DFT results

BaGeO3 (space group R32), on the lattice of PbGeO3 | HSE06@PBE | calculated direct band gap: 2.990 eV
α-GeTe, under biaxial strain of +1.5% in the (0001) plane | PET-OMAD-S (machine-learned potential) | lowest optical phonon frequency at Γ (imaginary shown as negative): 48.14 cm^-1
TiO2 (space group P3_221), +1.6% biaxial strain parallel to (0001), zero out-of-plane strain | PET-OMAD-S (machine-learned potential) | lowest optical phonon frequency at Γ (imaginary shown as negative): 69.28 cm^-1
ordered TiSi0.5Ge0.5N2O (space group P1), under biaxial strain of +0.5% in the (001) plane | MACE-MPA-0 (machine-learned potential) | average volume per atom: 15.3 Å^3/atom
Ag4Cu5Sn2Sb (space group Cm) | PET-MAD-S 1.6 (machine-learned potential) (remark: doubtful: it relaxed to a cell whose proportions differ from the given one's by over 8%) | average volume per atom: 16.4 Å^3/atom
ordered Ge2.5Si0.5N4 (space group R-3m), under biaxial strain of -2% in the (10-10) plane | MACE-MPA-0 (machine-learned potential) | strain-induced change in total energy: 12.88 meV per atom | average in-plane stress (σ_xx + σ_yy)/2 (tensile > 0): -10.93 GPa
ordered PbS0.5Se0.5 (space group P4/mmm) | LDA (VWN) (remark: doubtful: it includes the strain energy of another functional's geometry) | energy difference ΔE with respect to the Amm2 phase: -37.01 meV per atom
zinc-blende GaP (space group F-43m), +2% biaxial strain in the (110) plane, other dimensions held | PET-OMAD-S (machine-learned potential) | strain-induced change in total energy: 9.253 meV per atom | average in-plane stress (σ_xx + σ_yy)/2 (tensile > 0): 3.532 GPa
BiAs3Se3Te3, isolated sheet | r2SCAN | ΔE_f: -0.07 eV atom⁻¹
AuAl2Bi2 (space group C2/c), -1% axial strain in the [001] direction | MACE-MPA-0 (machine-learned potential) | average volume per atom: 24.5 Å^3/atom
Mo5B2Si (space group I4/mcm) | WC | calculated bandgap: 0.00 eV [experiment: band gap 0 eV (a metal, no gap)]
ordered In0.5Ga0.5P0.5Sb0.5 (space group P3m1) | optB86b-vdW | calculated bandgap: 0.00 eV